PBE run on Ta6In5 (space group P63/mmc) finished: cell volume per atom = 20.1 Å³ per atom
rev-vdW-DF2 run on α-platinum dioxide (space group P3̄m1, No. 164), 2D slab, 1 layer thick finished: ionization potential = 7.24 eV
SevenNet-l3i5+D3(BJ) (machine-learned potential) run on ordered Hf₀.₅Zr₀.₅O₂ (space group P2₁, No. 4), (100) surface plane, film 5.0 angstroms in thickness finished: specific surface energy = 1.74 J/m2
r2SCAN run on BSbO₄ (space group I4₁/amd, No. 141), (110) surface plane, film 4.4 angstroms in thickness finished: ionization potential = 8.41 eV
MACE-MPA-0 (machine-learned potential) run on calcium ruthenium trioxide (space group Pnma, No. 62) finished: cell volume per atom = 11.7 Å³ per atom; vs observed: volume = 11.29 Å³/atom (diffraction)
rSCAN run on Pb₃HgSeTe₃ (space group Amm2, No. 38), (010) surface plane, film 18.2 angstroms in thickness finished: calculated E_gap = 0.62 eV
GLLB-SC run on 4H-gallium selenide, 2D slab, 2 monolayers finished: hole effective mass (harmonic mean over directions) = 2.663 mₑ
PBEsol run on γ-copper(I) iodide finished: formation energy per atom = -0.27 eV atom⁻¹; vs observed: formation enthalpy = -67.8 kJ/mol (298.15 K)
r2SCAN run on C40 CrSi2 (space group P6222), Nb substituting for Cr, 1 in 9 finished: calculated electronic gap between occupied and empty levels = 0.000 eV
HSE06 run on Pb₃S₂Se (space group P3̄m1, No. 164), (112̄0) surface plane, film 4.2 angstroms in thickness finished: ionization potential = 5.24 eV
PBE run on RuIr (space group P6̄m2, No. 187), neutral iridium vacancy defect, supercell size: 36 atoms, chemical potential limit: Ru-rich (remark: doubtful: it includes the strain energy of another functional's geometry) finished: formation energy E_f = 1.50 eV
PBE run on NaCl-type gallium nitride, (001) surface plane, film 8.5 angstroms in thickness finished: calculated direct gap E_g,dir = 1.590 eV; vs observed: bulk GaN (wurtzite, P63mc): band gap = 3.4 eV (at Γ)
PBEsol run on SnO2, (001) film, about 8 Å thick finished: lattice parameter a = 6.747 Å, unit-cell parameter b = 6.747 Å, average nearest-neighbour interatomic distance = 2.009 Å, thickness between the outermost atoms = 6.667 Å
PBE+D3(BJ) run on TiSSe (space group P3m1), sheet, 1 layer finished: energy of cleavage = 0.54 J/m2
PBE run on Ti₂CN (space group P4/mmm, No. 123) finished: lattice parameter a = 3.033 Å, cell length c = 4.288 Å
PBE run on ferroelectric lithium niobate (space group R3c, No. 161), (112̄0) surface plane, film 10.4 angstroms in thickness finished: calculated direct gap E_g,dir = 3.167 eV; vs observed: bulk LiNbO3 (R3c): smallest direct gap = 3.9 eV (single crystal, 298 K, direct transition)
PBEsol run on ordered TiSi₀.₇₅Ge₀.₂₅ (space group P2/m, No. 10) finished: lattice parameter a = 4.284 Å, unit-cell parameter b = 3.614 Å, cell length c = 7.537 Å, β angle of the conventional unit cell = 93.81 degrees
PBE run on ordered SnGe₀.₅Si₁.₅N₄ (space group C2, No. 5), substitutional indium impurity at the silicon site (site 1 of 2), sublattice concentration 1/6 finished: lattice parameter a = 9.968 Å, unit-cell parameter b = 6.905 Å, cell length c = 7.062 Å, average distance from the dopant site to its 4 nearest neighbors = 2.117 Å, relative variation of the volume per atom = 4.746 %
PBE0@PBE run on Ga3PAs2 (space group P3m1), (11-20) surface, 7.9 Å film finished: calculated direct gap E_g,dir = 2.857 eV
PBEsol run on FePdSi4 (space group R-3m), (11-20) surface, 3.8 Å film finished: average nearest-neighbour interatomic distance = 2.314 Å, slab thickness between the outermost nuclei = 2.100 Å, smallest interatomic separation = 2.294 Å
PBEsol run on CSi11 (space group Pmm2) finished: cell volume per atom = 18.1 Å³ per atom
LDA run on CoAg (space group P-6m2) finished: cell volume per atom = 13.3 Å³ per atom
LDA run on rutile titanium dioxide (space group P4₂/mnm, No. 136), (110) surface plane, film 9.7 angstroms in thickness finished: specific surface energy = 1.07 J/m2; vs observed: TiO2 (rutile, P42/mnm): mean surface energy = 2.2 J/m² (surface enthalpy)
PBE run on ordered Hf₀.₂₅Zr₀.₇₅O₂ (space group Pmm2, No. 25), neutral zirconium vacancy defect (site 1 of 2), calculated in a cell of 24 atoms finished: net spin magnetic moment per cell = 3.999 Bohr magnetons, largest local magnetic moment (spin contribution) = 0.509 Bohr magnetons
rev-vdW-DF2 run on In9AlGa2Se12 (space group P31m) finished: electron effective mass = 0.08 mₑ
PBEsol run on Ta₂VSi₆ (space group C222, No. 21) finished: electronic DOS in a window of about ±0.2 eV centered on the Fermi energy = 0.418 states/eV per atom
PBE+D3(BJ) run on CuAlH₄ (space group Cmmm, No. 65), (100) surface plane, film 8.8 angstroms in thickness finished: electronic DOS in a window of about ±0.2 eV centered on the Fermi energy = 0.101 states/eV per atom
r2SCAN run on Hg₃SeTe₂ (space group I4̄m2, No. 119), substitutional sulfur impurity at the selenium site, sublattice concentration 1/5 finished: lattice parameter a = 4.551 Å, cell length c = 19.30 Å, average distance from the dopant site to its 4 nearest neighbors = 2.619 Å, relative variation of the volume per atom = -0.792 %
PBEsol run on zinc-blende AlAs (space group F-43m) finished: maximum zone-centre phonon frequency ω_max of the modelled cell = 383.0 cm⁻¹
optB86b-vdW run on AlB2-type chromium diboride finished: electronic DOS in a window of about ±0.4 eV centered on the Fermi energy = 0.756 states/eV per atom, spin polarization near the Fermi level = 43.64 %, largest local magnetic moment (spin contribution) = 0.604 Bohr magnetons; vs observed: ordered moment = 0.5 μB (hexagonal C32 (AlB2-type), single crystal, for Cr, neutron scattering)
PBE run on Cs2SnBr2I4 (space group Imm2), (110) surface, 20.6 Å film finished: ionization potential = 5.77 eV
PBEsol run on Ga3PSb2 (space group Imm2), (010) surface, 12.7 Å film finished: ionization potential = 4.57 eV